formula & space group & case & theory & remark & volume [Å³ per atom] & lab value \\
\hline
NaGaTe2 & I4/mcm & - & PET-MAD-S 1.6 (machine-learned potential) & - & 29 & - \\
Ge$_4$SeTe$_3$ & Cm, no. 8 & - & PBEsol & - & 25 & - \\
ZnN & F-43m, no. 216 & - & PBEsol & - & 12 & - \\
KFeSe$_2$ & C2/c, no. 15 & - & PBEsol & - & 26 & - \\
SbAlBP$_3$ & Imm2, no. 44 & - & MACE-MPA-0 (machine-learned potential) & doubtful: it relaxed to a cell whose proportions differ from the given one's by over 8% & 20 & - \\
CrTa4NbB6 & P2/m & - & r2SCAN & - & 12 & - \\
Rh4Ga3Ge & R3 & - & r2SCAN & - & 14 & - \\
L21 MnCo$_2$Si & - & biaxially strained by -2.4% in the (001) plane & TM & - & 11 & unstrained MnCo2Si (Fm-3m): volume 11.09 Å³/atom (diffraction) \\
LaRu2FeO6 & R3 & - & PET-OMat-S (machine-learned potential) & - & 12 & - \\
C54 TiGe2 & Fddd & -0.5% biaxial strain in the (010) plane & PET-OMAD-S (machine-learned potential) & - & 15 & unstrained TiGe2 (Fddd): volume 15.97 Å³/atom (diffraction) \\
Sr$_2$HfTiO$_6$ & I4/m, no. 87 & - & PBEsol & - & 13 & - \\
CdZrN2 & I41/amd & - & PBEsol & - & 13 & - \\
BaC$_2$ & C2/c, no. 15 & - & r2SCAN & - & 23 & - \\
NbMnAl & P63/mmc & spins alternating (11-20) planes & PBEsol & - & 15 & - \\
Li$_2$SnF$_6$ & P321, no. 150 & biaxially strained by +2% in the (10-10) plane & MACE-MPA-0 (machine-learned potential) & - & 13 & - \\
Co$_2$CuPtTi$_2$Si$_6$ & Pm, no. 6 & - & r2SCAN & doubtful: the cell's symmetry or starting geometry may have kept it from a lower structure & 15 & - \\
Ga$_2$Al$_3$N$_5$ & Imm2, no. 44 & - & r2SCAN & - & 11 & - \\
Mg4Zn4TeSSe6 & Cm & - & PBEsol & - & 24 & - \\
C2H2N4O12 & P21/c & +2.4% biaxial strain in the (010) plane & PET-OMat-S+D3(BJ) (machine-learned potential) & - & 12 & unstrained C2H2N4O12 (P21/c): volume 11.43 Å³/atom (173 K, diffraction) \\
LuGeTe$_4$ & Cmc2$_1$, no. 36 & under 1.5 GPa & r2SCAN+rVV10 & - & 29 & - \\
CoCu$_8$ & I4/mmm, no. 139 & - & EAM (force field) & - & 12 & - \\
Ta2Sn3S10 & P-3m1 & - & r2SCAN+D3(BJ) & - & 21 & - \\
Hf$_2$TiSe$_3$Te$_3$ & P3m1, no. 156 & - & rev-vdW-DF2 & - & 26 & - \\
SrMnBi$_2$ & I-4m2, no. 119 & under 1.5 GPa & PBEsol & - & 27 & SrMnBi2 (I4/mmm) at ambient pressure: volume 30.32 Å³/atom (diffraction) \\